DFT results

Ni2Si (space group Pnma) by B3LYP → volume 11.3 Å³/atom [measured: volume = 10.87 Å³/atom (diffraction)]
MoF5 (space group C2/m) by LAK → volume 13.4 Å³/atom [measured: volume = 14.65 Å³/atom (diffraction)]
AlH3 (space group R-3c) by vdW-DF2 → volume 9.3 Å³/atom [measured: AlH3 (Pnnm): volume = 9.52 Å³/atom (293 K, diffraction)]
TmAu2 (space group I4/mmm) by LAK → volume 21.3 Å³/atom [measured: volume = 19.69 Å³/atom (diffraction)]
spinel CdFe2O4 (space group Fd-3m) by AM05 → volume 11.6 Å³/atom
WOCl4 (space group I4) by MS2 → volume 26.6 Å³/atom [measured: volume = 23.94 Å³/atom (diffraction)]
Zn2PN3 (space group Cmc21) by PBE0 → volume 10.5 Å³/atom
CsCl-type CsI (space group Pm-3m) by LAK → volume 49.3 Å³/atom [measured: volume = 47.62 Å³/atom (diffraction)]
δ-TaN (space group Fm-3m) by PBEsol → volume 10.5 Å³/atom [measured: TaN (P6/mmm): volume = 11.28 Å³/atom (diffraction)]
cotunnite (PbCl2) (space group Pnma) by optB86b-vdW → volume 26.0 Å³/atom [measured: volume = 25.91 Å³/atom (diffraction)]
skutterudite RhSb3 by PBE → volume 25.8 Å³/atom [measured: volume = 24.59 Å³/atom (diffraction)]
antifluorite Mg2Pb by PBE0 → volume 26.5 Å³/atom [measured: volume = 26.38 Å³/atom (293 K, diffraction)]